Simulation summary

Compound, Symmetry, Case, Method, Volume [Å³/atom], observed
C6H4Br2S, P21/c, at 1 GPa, r2SCAN+D3(BJ), 13.1, "C6H4Br2S (P21/c) at ambient pressure: volume 14.62 Å³/atom (173 K, diffraction)"
Pd4In, Imma, -, PET-OMat-S (machine-learned potential), 16.5, -